Calculated properties

compound	symmetry	system	theory	remark	volume [Å³/atom]	measured
zinc metaborate	Cccm	-	r2SCAN	-	8.2	-
LaIrSiP	P4/nmm	-	OFR2	doubtful: the cell isn't fully relaxed	19.6	-
Ta-V-Mo compound TaVMo$_2$	Cmmm	-	r2SCAN	-	15.6	-
SnSTe	C2/m	-	rVV10	-	29.4	-
lead mercury selenide PbHg$_4$Se$_5$	Imm2	-	MACE-MPA-0 (machine-learned potential)	-	32.9	-
LuAgO	P4/nmm	-	HSE06	-	17.9	-
magnesium lead tin sulfide MgPb$_2$SnS$_4$	P2/m	-	r2SCAN	-	23.9	-
Ir5Co	P4/mmm	-	PBEsol	-	13.5	-
germanium diselenide	P4$_2$/mnm	-	PBEsol	-	23.2	-
Ti-Mo compound Ti$_2$Mo	P4/mmm	-	mBEEF	-	16.0	-
zinc-blende Si$_{0.5}$Ge$_{0.5}$	-	+2.4% biaxial strain in the (111) plane	PET-OMAD-S (machine-learned potential)	-	22.0	-
CaAl2La	Fm-3m	-	OFR2	-	25.9	-
WScMg$_2$S$_3$O$_3$	P1	-	r2SCAN+D3(BJ)-ATM	-	15.6	-
potassium silver oxide KAgO$_2$	C2/c	+1% biaxial strain in the (001) plane	r2SCAN	-	20.0	-
Pb3GeS3Se	R3m	-	HSE06	-	25.6	-
rock-salt BaTe	Fm-3m	-	PET-MAD-S 1.6+D3(BJ) (machine-learned potential)	-	42.8	volume 42.62 Å³/atom (diffraction)